Simulation summary

Task: estimate the r2SCAN meta-GGA result for barium zinc silicide (BaZn2Si2) (I4/mmm, #139).
Answer: theoretical energy gap 0.00 eV

Task: estimate the HSE06 hybrid DFT result for Ag6AuSc5Se12O48 (C2/m, #12).
Answer: theoretical energy gap including spin-orbit interaction 1.65 eV

Q: What does an estimate of Ce³⁺'s light (PBEsol ΔSCF and a learned potential's force constants, scaled to measurement) give for K2LiLuH6 (Fm-3m) (remark: in a strongly distorted host)?
A: The estimated photon energy of 5d → 4f emission from trivalent cerium is 1.47 eV.

Task: estimate the r2SCAN meta-GGA result for PdSi9 (I-4m2).
Answer: magnetic moment per atom 0.00 Bohr magnetons per atom

Q: What does r2SCAN+rVV10 give for Hg12Sr3TeS14 (C2, #5)?
A: The modulus of rigidity is 15 GPa and the Young modulus is 37 GPa.

Q: What does DD-r2SCANH with spin-orbit coupling give for CdSc2Se4 (Fd-3m)?
A: The DD-r²SCANH direct–fundamental gap difference Eg,dir − Eg is 0.00 eV.

Q: What does B3LYP give for Cu16Zn8ThGe7S32 (P-42m)?
A: The magnetic moment per atom is 0.00 Bohr magnetons per atom.

Task: estimate the r2SCAN meta-GGA result for ordered RuGa0.5Al0.5 (210) (Fm-3m, #225).
Answer: surface energy σ 2.43 J/m2